DFT results

MoS2Se2W (P3m1), biaxially strained by +4.5% in the (0001) plane by PBE+D3(BJ) => volume 20 A^3/atom
SnPt3S2Se6, sheet, +1.6% uniaxial strain along a shortest lattice vector, other dimensions held by PET-OMat-S (machine-learned potential) => energy relative to the unstrained structure 2.241 meV/atom, σ2D (uniaxial, tensile positive) 1.091 N/m
In4TeSe2S (P3m1) by r2SCAN+rVV10 (remark: without LO-TO splitting) => maximum zone-center phonon frequency (no LO-TO splitting) 253 cm^-1
ordered SnS1.5Se0.5 (Pmc2_1), under uniaxial strain of +2.4% in the [010] direction by SevenNet-l3i5+D3(BJ) (machine-learned potential) => volume 24 A^3/atom
NiAs-type chromium monoantimonide by GGA-PBE => magnetization M 1.2 μB per atom
1T-palladium ditelluride by BLYP (remark: doubtful) => mean Fermi speed 5.349 10⁵ m/s
ZrGa12 (Fm-3m) by GGA-PBEsol => volume 22 A^3/atom
ordered Cd0.2Zn0.8S (I-4m2), with the lattice vectors of CdZn4Se5 by LDA => electron effective mass m* 0.12 m_0
Ca2In2O5 (C2/c) by LDA => volume 13 A^3/atom
ReS2Se2V (P3m1), with the lattice vectors of MoReS2Se2 by PBE+D3(BJ) => calculated Eg 0.0 eV
C2NbSi (P6_3mc) by PET-OMat-S (machine-learned potential) => elastic constant C44 41.45 GPa, isotropic Poisson ratio (VRH) 0.316, longitudinal sound speed in the polycrystalline material 7.710 km s⁻¹, vt (polycrystal) 4.000 km s⁻¹, ΘD (elastic) 575.0 K
Pb4SnS4Te (R3m), +4.5% uniaxial strain along [010], other dimensions held by LDA (VWN) (remark: doubtful: the gap is so narrow that the bands may be crossed or inverted) => calculated Eg 0.1 eV
yttrium orthotantalate (YTaO4) (P-4m2), under an applied pressure of 8 GPa by GW (G0W0@PBE) => calculated minimum direct energy gap 4.113 eV [expt.: YTaO4 (C2/c) at ambient pressure: band gap 5.0 eV (transmittance)]
AlBN2 (R3m) by GGA-PBE => wavenumber of the lowest-lying optical phonon at the Brillouin zone centre (negative if imaginary) 304.5 cm^-1, ⟨ε∞⟩ 4.859, orientationally averaged refractive index in the long-wavelength limit 2.204, linear birefringence (e-ray index minus o-ray index) -0.025
Fe3Co5 (Pmm2), +1.5% uniaxial strain along [001] by LDA => density of states within about 0.2 eV of the Fermi energy 1.052 states/eV per atom, spin polarization near the Fermi level -68.43 %, maximum site-projected spin moment 2.636 μ_B
HfZr2TiSi4 (Pm), -3% biaxial strain in the (001) plane by PET-OMAD-S (machine-learned potential) => volume 16 A^3/atom